First-principles data

monoclinic MgZn₃Sn₂Si₂N₈ [#5]; DFT (PBE); electron band mass: 0.19 mₑ
rock-salt lead(II) selenide, initially in the B1 phase; HSEsol; computed lowest direct band-gap energy E_dir: 0.674 eV; vs measured: smallest direct gap = 0.29 eV (rocksalt, 300 K, direct)
monoclinic CdNiCl₄ [#12], +2.4% strain applied along the [010] axis; r²SCAN+rVV10; magnetic moment per atom: 0.33 Bohr magnetons per atom
ErV [P-6m2]; PET-OMat-S (machine-learned potential) (remark: doubtful: it relaxed to a cell whose proportions differ from the given one's by over 8%); volume per atom: 22.2 A^3/atom
rhombohedral zirconium nitride iodide [#166], under biaxial strain of -1.5% in the (0001) plane; MACE-MPA-0+D3(BJ) (machine-learned potential); volume per atom: 20.4 A^3/atom
Pt5AgCu3Al3 [P2/m], -1% biaxial strain in the (100) plane; DFT (PBEsol); lattice parameter a: 5.611 angstrom; lattice constant b: 3.527 angstrom; c-axis length: 8.658 angstrom; density: 13.73 g cm⁻³; avg. NN distance r_NN: 2.607 angstrom; shortest Ag–neighbor distance in the first coordination shell: 2.611 angstrom
cubic Sr₂ZrGeO₆ [#225]; PBE0@PBE; computed lowest direct band-gap energy E_dir: 6.793 eV
tetragonal SrHfCu₂Sb₄ [#99], at a pressure of 4 GPa; PW91; average DOS within approximately ±0.2 eV of the Fermi level: 0.360 states/eV per atom
Hf4Mo2BN [P-3m1]; DFT (PBE); volume per atom: 16.1 A^3/atom
LuNbP2I2 [Pm], +3% biaxial strain in the (100) plane; PBE+D3(BJ); strain energy E_s: 13.29 meV per atom; mean in-plane stress (negative in compression): 2.651 GPa
trigonal Hf₃Mo₂CrN₆ [#156]; HSE06 hybrid DFT (remark: not the ground state); maximum local spin moment: 2.288 Bohr magnetons
rock-salt LaAs [Fm-3m], +0.5% uniaxial strain along [110]; DFT (PBEsol); density: 6.213 g cm⁻³; avg. NN distance r_NN: 3.054 angstrom; shortest As–neighbor distance in the first coordination shell: 3.054 angstrom; distance from As to its farthest first-shell neighbor: 3.059 angstrom; ⟨ε_⊥⟩: -0.147 %
SrPbSn2O6 [P4/mmm]; DFT-LDA; formation enthalpy: -2.18 eV per atom
InAl4GaN6 [P3m1], +1% biaxial strain in the (10-10) plane; DFT-LDA; electron band mass: 0.33 mₑ
orthorhombic WIrO₄ [#65], -2.4% strain applied along the [010] axis; DFT-LDA; average DOS within approximately ±0.2 eV of the Fermi level: 0.284 states/eV per atom; strain energy E_s: 9.102 meV per atom; axial stress under uniaxial loading (tensile positive): -10.29 GPa
tetragonal PtFeCo₃Ni₃ [#99]; AM05; computed energy band gap: 0.00 eV
orthorhombic Pb₄S₂SeTe [#25], at a pressure of 1 GPa; DFT (PBEsol); computed lowest direct band-gap energy E_dir: 0.428 eV
monoclinic CoPdGe₂ [#4], under biaxial strain of -2% in the (001) plane; DFT (PBEsol); average DOS within approximately ±0.2 eV of the Fermi level: 0.506 states/eV per atom; strain energy E_s: 3.451 meV per atom; mean in-plane stress (negative in compression): -1.936 GPa
WTe2, sheet, +1% biaxial strain in its plane; r2SCAN meta-GGA; ionization potential: 4.92 eV
cubic TiCo₂Be [#225]; r2SCAN meta-GGA; aggregate compressional wave velocity V_P: 7.426 km/s; v_t (polycrystal): 4.300 km/s; θ_D from elastic constants: 646.0 K
orthorhombic MgCdHF₃ [#63], at a pressure of 6 GPa; r2SCAN meta-GGA; computed energy band gap: 5.16 eV
monoclinic HZO [#7], under biaxial strain of -1.5% in the (001) plane; rVV10; computed energy band gap: 3.92 eV
CoPd2Ni3 [Amm2], -3.6% biaxial strain in the (001) plane, other dimensions held; DFT (PBE); avg. NN distance r_NN: 2.451 angstrom; shortest Pd–neighbor distance in the first coordination shell: 2.556 angstrom; distance from Pd to its farthest first-shell neighbor: 2.618 angstrom
TiAsCl [P3m1]; GW (G₀W₀@PBEsol); computed energy band gap: 0.72 eV
trigonal MgCd₂BeS₄ [#156]; r2SCAN meta-GGA; density: 3.652 g cm⁻³; avg. NN distance r_NN: 2.357 angstrom; lattice parameter a: 3.934 angstrom; c-axis length: 13.11 angstrom; ⟨d_NN⟩ (Be site, 4-fold coordination): 2.282 angstrom
cubic Mn₃RhN [#221]; DFT-LDA; ν_VRH: 0.262; aggregate compressional wave velocity V_P: 7.988 km/s; v_t (polycrystal): 4.539 km/s; θ_D from elastic constants: 697.7 K
cubic ZnTiIr₂ [#225], under biaxial strain of -2.4% in the (111) plane; DFT-LDA; strain energy E_s: 27.29 meV per atom; mean in-plane stress (negative in compression): -13.40 GPa
monoclinic YSc₃InN₅ [#8], under biaxial strain of -0.5% in the (010) plane; PET-OMAD-S (machine-learned potential); volume per atom: 12.0 A^3/atom
monoclinic NbCr₂MoP₄ [#6], at a pressure of 6 GPa; DFT (PBEsol); magnetic moment per atom: 0.22 Bohr magnetons per atom
fcc platinum, +2.4% biaxial (111) strain at constant perpendicular cell length; GFN1-xTB (tight binding); strain energy E_s: 22.25 meV per atom; mean in-plane stress (negative in compression): 7.822 GPa
wurtzite AlAs [P63mc], -1.5% biaxial strain in the (0001) plane; DFT (PBEsol); volume per atom: 22.4 A^3/atom; vs measured: unstrained AlAs (F-43m): volume = 22.67 Å³/atom (diffraction)
rhombohedral Zr₂Rh₂BiSb [#160], uniaxially strained by +1.5% along [0001], zero transverse strain; DFT (PBE); avg. NN distance r_NN: 2.751 angstrom; shortest Bi–neighbor distance in the first coordination shell: 2.797 angstrom; distance from Bi to its farthest first-shell neighbor: 2.837 angstrom